{"compound": "Ni-Ag-Ir compound Ni2AgIr4", "space_group": "Imm2, No. 44", "method": "PBEsol", "volume [Å³/atom]": 13.5}
{"compound": "Ir8Ag", "space_group": "I4/mmm", "method": "LDA", "density of states within about 0.2 eV of the Fermi level [states/eV per atom]": 1.175}
{"compound": "KCrSe2 (potassium chromium selenide)", "space_group": "R-3m, No. 166", "method": "WC", "formation energy [eV/atom]": -0.82}
{"compound": "InGa2Al3N6 (indium gallium aluminum nitride)", "space_group": "P3m1, No. 156", "system": "(0001) plane strained biaxially by -1.5%", "method": "LDA", "computed band gap [eV]": 1.12}
{"compound": "USb2", "space_group": "Pa-3", "measured": "USb2 (P4/nmm): volume = 26.59 Å³/atom (diffraction)", "method": "PBEsol", "volume [Å³/atom]": 32.4}
{"compound": "Cl2F2KV", "space_group": "P4/mmm, No. 123", "method": "PBEsol", "density of states within about 0.2 eV of the Fermi level [states/eV per atom]": 0.511, "spin polarisation near the Fermi level [%]": 100, "largest spin moment on one atom [μB]": 1.473}
{"compound": "AlAs2Ga2P", "space_group": "Imm2, No. 44", "system": "(010) plane strained biaxially by -3%", "method": "GFN1-xTB (tight binding)", "volume [Å³/atom]": 21.9}
{"compound": "CsKNa2Te2 (cesium potassium sodium telluride)", "space_group": "Pmma, No. 51", "method": "HSE06", "computed band gap [eV]": 2.63}
{"compound": "Pt3S4Se6Ti2", "space_group": "P3m1, No. 156", "method": "r²SCAN+D3(BJ)", "volume [Å³/atom]": 20.7}
{"compound": "KHgCl3 (potassium mercury chloride)", "space_group": "Pm-3m, No. 221", "method": "PET-MAD-S 1.6 (machine-learned potential)", "longitudinal speed of sound in a polycrystal [km/s]": 3.517, "transverse speed of sound in a polycrystal [km/s]": 1.751, "elastic Debye temperature [K]": 189.9}
{"compound": "Ni-Cu-Zn compound NiCu6Zn", "space_group": "P4/mmm, No. 123", "system": "(001) plane strained biaxially by -0.75%", "method": "optPBE-vdW", "volume [Å³/atom]": 12.2}
{"compound": "B2CdO14P2Zn5", "space_group": "P1, No. 1", "method": "SevenNet-l3i5 (machine-learned potential)", "volume [Å³/atom]": 11.8}